DFT results

formula & symmetry & case & method & result & experiment \\
\hline
GeSi5N8 & Pm & C substituting for N (site 5 of 8), 1 in 16 & HSE06@PBE & theoretical widest band gap in the vicinity of the Fermi level 3.082 eV; theoretical energy separation between the highest filled and lowest empty states 2.016 eV; total magnetization of the cell 1 μ_B; largest local magnetic moment (spin contribution) 0.224 μ_B & - \\
SrWO4 & I41/amd, #141 & - & r2SCANh & theoretical widest band gap in the vicinity of the Fermi level 5.805 eV; theoretical energy separation between the highest filled and lowest empty states 5.805 eV & - \\
ScInGa2O6 & P-3m1 & Zn substituting for Ga, 1 in 6 & LDA & theoretical widest band gap in the vicinity of the Fermi level 1.893 eV; theoretical energy separation between the highest filled and lowest empty states 0.060 eV & - \\
SnSSe & P-3m1, #164 & Se_S[0], periodic cell with 24 atoms & PBE+D3(BJ) & theoretical widest band gap in the vicinity of the Fermi level 0.742 eV; theoretical energy separation between the highest filled and lowest empty states 0.742 eV & SnSSe (alloy, P-3m1): band gap 1.59 eV (nanostructure, diffuse reflectance) \\
WSe2 & - & Br_Se in a sheet, 1 in every 24 substituted & revTPSS & theoretical widest band gap in the vicinity of the Fermi level 1.458 eV; theoretical energy separation between the highest filled and lowest empty states 0.000 eV & - \\
CdHgCa2S4 & P3m1, #156 & P_S (next to 1 Ca and 3 Cd), doped with 25% phosphorus & HSEsol & theoretical widest band gap in the vicinity of the Fermi level 0.496 eV; theoretical energy separation between the highest filled and lowest empty states 0.000 eV & - \\
2H-MoS2 & - & I_S, doped with 6.25% iodine & PBE+D3(BJ) & theoretical widest band gap in the vicinity of the Fermi level 0.406 eV; theoretical energy separation between the highest filled and lowest empty states 0.000 eV & - \\
stishovite (SiO2) & - & - & HSE06@PBE & theoretical widest band gap in the vicinity of the Fermi level 7.540 eV; theoretical energy separation between the highest filled and lowest empty states 7.540 eV & optical gap 8.75 eV (single crystal, 290 K, optical absorption threshold) \\
Cd4HgTe5 & I-4, #82 & Ga_Cd, 1 in every 12 substituted & PBE+D4 & theoretical widest band gap in the vicinity of the Fermi level 0.303 eV; theoretical energy separation between the highest filled and lowest empty states 0.000 eV & undoped Cd4HgTe5 (alloy, F-43m): band gap 1.05 eV (300 K, optical transmission) \\
4H-SiC & - & Al_Si (site 1 of 2), 1 in every 16 substituted & PBE & theoretical widest band gap in the vicinity of the Fermi level 2.051 eV; theoretical energy separation between the highest filled and lowest empty states 0.000 eV & undoped SiC (4H, P63mc): band gap 3.23 eV (approximate) \\
HfZrO4 & P-421m, #113 & - & r²SCAN & theoretical widest band gap in the vicinity of the Fermi level 4.387 eV; theoretical energy separation between the highest filled and lowest empty states 4.387 eV & - \\
In6P5Sb & P1, #1 & V_In[0] (site 6 of 6), periodic cell with 36 atoms & r²SCAN & theoretical widest band gap in the vicinity of the Fermi level 0.467 eV; theoretical energy separation between the highest filled and lowest empty states 0.000 eV & In6P5Sb (alloy, F-43m): band gap 1.03 eV (film, 10 K, fit to optical absorption spectrum) \\